r2SCAN run on RbLi2F3 (I4/mmm, tetragonal) finished: net magnetic moment = 0.0 μB per atom
HSE06 run on ZnSiN2 (I-42d) finished: calculated least direct gap = 4.76 eV
r2SCAN+rVV10 run on LiSbP2Se6 (P2_1, monoclinic) finished: volume = 24 Å³ per atom
r2SCAN run on Rb2KAlF6 (Fm-3m, cubic) finished: density = 3.59 g/cm³, energy above competing phases = -19 meV/atom, cohesive energy = 4.57 eV/atom [expt.: density = 3.554 g/cm³ (elpasolite, single crystal, 293 K, X-ray density, single-crystal X-ray diffraction)]
PBE run on Sc2Nb3 (I4/mmm, tetragonal) finished: density = 6.02 g/cm³, energy above competing phases = 207 meV/atom, cohesive energy = 5.63 eV/atom, states at Fermi level = 1.54 per eV per atom
HSE06 run on Pb2(C2O4)Cl2 (C2/m, monoclinic) finished: calculated band gap = 4.3 eV
r2SCAN run on rhombohedral lead zirconium oxide (R3m, rhombohedral) finished: hydrostatic piezoelectric coefficient = 10.4 pC/N, least principal strain coefficient in a field along the polar axis = 2.7 pC/N, largest piezoelectric shear coefficient = 73.0 pC/N, largest coupling of a shear thickness vibration = 33.6 %
HSE06, on the structure from PBEsol run on phosphorus oxynitride (PON) (Ima2, orthorhombic) finished: electronic permittivity in HSE06 = 2.88
r2SCAN+D4 run on Ta2Te (P4/nmm) finished: volume = 22 Å³ per atom
HSE06 run on SrCaZnBiAs (Cmc2_1, orthorhombic) finished: volume = 29 Å³ per atom
r2SCAN+rVV10 with independent particles and HSE06's gap, at long wavelengths run on gallium antimonate (GaSbO4) (I4_1md, tetragonal) finished: long-wave birefringence by independent particles = 0.087, long-wave refractive index by independent particles = 1.94
PBEsol run on BaPtAs2 (Cmcm) finished: resistivity at 300 K = 33 μΩ cm
r2SCAN run on Li2Pb (I4/mmm) finished: net magnetic moment = 0.0 μB per atom
r2SCAN run on Heusler Pd2MnSn finished: volume = 16 Å³ per atom [expt.: volume = 16.25 Å³/atom (diffraction)]
r2SCAN run on gallia (Ga2O3) (Cmc2_1, orthorhombic) finished: volume = 10 Å³ per atom [expt.: Ga2O3 (C2/m): volume = 10.44 Å³/atom (273 K, diffraction)]
r2SCAN run on Pa3HfCo4Sn4 (P-43m, cubic) finished: resistivity at 300 K of a square wire 8 nm wide in r2SCAN = 130.6 μΩ cm
HSE06 run on Cs2PbI2Br2 (I4/mmm, tetragonal) finished: calculated band gap = 2.7 eV
r2SCAN run on TbAl4 (Imma, orthorhombic) finished: density = 4.70 g/cm³, energy above competing phases = 10 meV/atom, states at Fermi level = 0.23 per eV per atom [expt.: TbAl4 (phase not stated): density = 4.661 g/cm³ (X-ray density)]
r2SCAN run on ScTaS4 (I-4, tetragonal) finished: volume = 29 Å³ per atom
HSE06 run on Tl2BaSrF6 (P4mm, tetragonal) (remark: without LO-TO splitting) finished: highest zone-center phonon frequency = 336 cm⁻¹
r2SCAN run on Rb2Pb2Si4O11 (C2, monoclinic) finished: density = 4.40 g/cm³, energy above competing phases = 19 meV/atom, cohesive energy = 5.53 eV/atom
HSE06 run on HeCs2PdI6 (Fm-3m, cubic) finished: calculated band gap = 1.1 eV
PBEsol run on antiperovskite Sc3SnC finished: phonon-limited resistivity at 300 K along the best direction = 23.15 μΩ cm, ratio of the highest to the lowest resistivity by direction = 1.00, phonon-limited resistivity at 77 K by Ziman's formula = 2.05 μΩ cm, rise of the phonon-limited resistivity with temperature at 300 K = 0.41 % per K, Drude lifetime of the electrons at 300 K = 23.5 fs, plasma energy in PBEsol = 3.00 eV
r2SCAN run on BeH2S2 (Fdd2, orthorhombic) finished: volume = 14 Å³ per atom
PBE run on K2CoTlH6 (Fm-3m) finished: volume = 14 Å³ per atom
r2SCAN run on NiMoN2 (R3m) finished: net magnetic moment = 0.0 μB per atom
r2SCAN+rVV10 run on La2RhSn4 (Amm2, orthorhombic) finished: formation energy = -0.8 eV per atom
PET-MAD scaled to r2SCAN, in a cluster expansion on structures that the potential relaxed and DFT didn't run on Ca2MgCd (P4/mmm, tetragonal), pair: Cd Mg finished: disordering temperature by a learned potential's cluster expansion, scaled to DFT = 79 K, temperature of full disorder by a learned potential's cluster expansion, scaled to DFT = 83 K, share of antisites at 1000 K by a learned potential's cluster expansion, scaled to DFT = 50 %, ordering energy by a learned potential's cluster expansion, scaled to DFT = 3 meV per atom
r2SCAN run on Nd2TiO2N2 (Cmce, orthorhombic), non-spin-polarized (remark: 4f levels left out) finished: calculated band gap = 0.6 eV
G₀W₀@r2SCAN run on CsGeI3 (R3m), start: r²SCAN finished: least direct gap by G0W0 from r2SCAN = 1.43 eV, excess of the least direct gap over the band gap by G0W0 from r2SCAN = 0.00 eV [expt.: band gap = 1.6 eV]
r2SCAN run on CaPtN (P4_2/mmc, tetragonal) finished: density = 8.21 g/cm³, energy above competing phases = -7 meV/atom, cohesive energy = 5.03 eV/atom, states at Fermi level = 0.29 per eV per atom
r2SCAN+rVV10 run on Ba(IO3)(NO3) (Pmn2_1, orthorhombic) finished: volume = 17 Å³ per atom